Q: What does PW91 give for NbBiSe$_4$ (Cmmm, No. 65) (remark: doubtful: it includes the strain energy of another functional's geometry)?
A: The ΔH$_f$ is -0.34 eV atom⁻¹.

Task: estimate the DFT-LDA result for Ga$_2$InAsSb$_2$ (I-4m2, No. 119).
Answer: mean atomic volume 27.7 Å³ per atom

Task: estimate the r2SCAN meta-GGA result for Ta4WTi2C7 (Cm) (-0.8% biaxial strain in the (001) plane).
Answer: a-axis length 13.53 Å, lattice parameter b 3.097 Å, c-axis length 7.669 Å, ρ 12.10 g/cc, mean distance to the closest neighbouring atom 2.163 Å and d$_{min}$(Ta–first shell) 2.142 Å

Q: What does rVV10 give for WZrN$_2$ (P-6, No. 174)?
A: The D(E) averaged from about 0.4 eV below to about 0.4 eV above E$_F$ is 0.161 states/eV per atom.

Q: What does DFT (PBE) give for byströmite (MgSb$_2$O$_6$)?
A: The ΔH$_f$ is -1.77 eV atom⁻¹.
In experiments on MgSb2O6 (P42/mnm), the formation enthalpy is -1733 kJ/mol (at 298 K, from the Gibbs energy and entropy).

Q: What does optB88-vdW give for TaP (Fm-3m, No. 225)?
A: The mean atomic volume is 16.3 Å³ per atom.

Task: estimate the r2SCAN meta-GGA result for RuTeSe (Pmn2$_1$, No. 31).
Answer: VRH shear modulus G 79.95 GPa, E$_{VRH}$ 197.7 GPa, isotropic Poisson ratio (VRH) 0.237, isotropic aggregate V$_P$ 5.316 km/s and transverse acoustic velocity v$_T$ in polycrystalline form 3.123 km/s

Task: estimate the r2SCAN meta-GGA result for B2 ZnAu (Pm-3m, No. 221) (at p = 4 GPa).
Answer: D(E) averaged from about 0.2 eV below to about 0.2 eV above E$_F$ 0.221 states/eV per atom and mean Fermi velocity ⟨v$_F$⟩ 15.52 10⁵ m/s

Task: estimate the GFN1-xTB (tight binding) result for WZ InP (biaxial ε$_∥$ = +2%, (0001) plane).
Answer: E(ε) − E(0) 8.183 meV atom⁻¹ and average in-plane normal stress (+ tensile, − compressive) 2.424 GPa

Task: estimate the DFT (PBE) result for Ge$_3$C (P-3m1, No. 164).
Answer: mean atomic volume 17.9 Å³ per atom

Task: estimate the DFT (PBE) result for Al$_2$BiScO$_6$ (R3, No. 146) (+1.6% uniaxial deformation along [1-100]).
Answer: a-axis length 5.328 Å, c-axis length 13.33 Å, ρ 6.208 g/cc, mean distance to the closest neighbouring atom 1.972 Å, d$_{min}$(O–first shell) 1.881 Å and longest O bond length in the first coordination shell 2.360 Å

Q: What does DFT (PBEsol) give for ZnMgPI (P3m1, No. 156)?
A: The a-axis length is 4.275 Å, the c-axis length is 7.024 Å, the ρ is 3.698 g/cc, the mean distance to the closest neighbouring atom is 2.441 Å, the d$_{min}$(Zn–first shell) is 2.221 Å and the longest Zn bond length in the first coordination shell is 2.221 Å.

Task: estimate the optB88-vdW result for tetragonal HfO$_2$ (remark: doubtful: the result may have an error that comes from the set-up or the analysis).
Answer: electron effective mass m* 0.87 m_0

Q: What does DFT (PBE) give for scheelite-type NaO4I (I41/a) (at 12 GPa)?
A: The mean atomic volume is 11.9 Å³ per atom.
In experiments on NaO4I (I41/a) at ambient pressure, the volume is 14.18 Å³/atom (diffraction).

Q: What does MACE-MPA-0 (machine-learned potential) give for NiMo (P4/mmm, No. 123) (remark: without LO-TO splitting)?
A: The maximum zone-center phonon frequency (no LO-TO splitting) is 202 cm^-1.

Q: What does DFT (PBE) give for Ni$_2$CoFe$_3$ (C2/m, No. 12) (-1% uniaxial deformation along [001])?
A: The longest Ni bond length in the first coordination shell is 2.562 Å and the average lateral strain is 0.317 %.

Q: What does DFT-LDA give for Pb$_2$Na$_2$Cl$_3$I$_3$ (P-4m2, No. 115) (at p = 2 GPa)?
A: The mean atomic volume is 35.6 Å³ per atom.

Q: What does HSE06@PBE give for SrCaZr2O6 (P4/mmm)?
A: The calculated band gap is 5.19 eV.

Task: estimate the PET-OMAD-S (machine-learned potential) result for ordered Sc$_{0.5}$In$_{0.5}$N (P3m1, No. 156).
Answer: ΔH$_f$ -0.89 eV atom⁻¹

Q: What does WC give for normal spinel SnMg$_2$O$_4$?
A: The lowest optical phonon frequency at Γ (imaginary shown as negative) is 141.2 cm^-1.

Task: estimate the DFT (PBEsol) result for HgKSb (P6$_3$/mmc, No. 194).
Answer: a-axis length 4.802 Å, c-axis length 10.14 Å, ρ 5.930 g/cc, mean distance to the closest neighbouring atom 3.100 Å, d$_{min}$(Sb–first shell) 2.772 Å and longest Sb bond length in the first coordination shell 2.772 Å
Experimentally, it has a = 4.78, c = 10.22 Å (powder diffraction).

Task: estimate the revTPSS result for TiZrCN (P4/mmm) (+1.5% uniaxial strain along [100]).
Answer: D(E) averaged from about 0.2 eV below to about 0.2 eV above E$_F$ 0.324 states/eV per atom, mean Fermi velocity ⟨v$_F$⟩ 6.247 10⁵ m/s, E(ε) − E(0) 2.830 meV atom⁻¹ and longitudinal stress in uniaxial tension (+) or compression (−) 5.887 GPa

Q: What does PET-OMAD-S (machine-learned potential) give for Mg4HfN4 (P-43m)?
A: The VRH shear modulus G is 71.14 GPa, the E$_{VRH}$ is 181.2 GPa, the elastic constant C$_{11}$ is 242.2 GPa, the elastic constant C$_{12}$ is 78.79 GPa, the elastic constant C$_{44}$ is 64.84 GPa and the isotropic Poisson ratio (VRH) is 0.273.

Q: What does DFT (PBEsol) give for a nanosheet of MoSe$_2$ (lattice parameters set to MoS$_2$ values)?
A: The lowest optical phonon frequency at Γ (imaginary shown as negative) is 170.3 cm^-1.